DFT results

| Compound | Symmetry | Case | Method | Remark | Result | expt. |
|---|---|---|---|---|---|---|
| Sn₂Cd₂GeO₈ | No. 2 | point defect Cr_Sn, 1 in 4 | r2SCAN | - | calculated largest Eg near the Fermi energy 0.557 eV; calculated electronic gap between occupied and empty levels 0.462 eV | - |
| PdFe₃ | No. 65 | - | MEAM (force field) | doubtful: it relaxed to a cell whose proportions differ from the given one's by over 8% | mean atomic volume 12.6 A^3/atom | PdFe3 (Pm-3m): volume = 13.91 Å³/atom (diffraction) |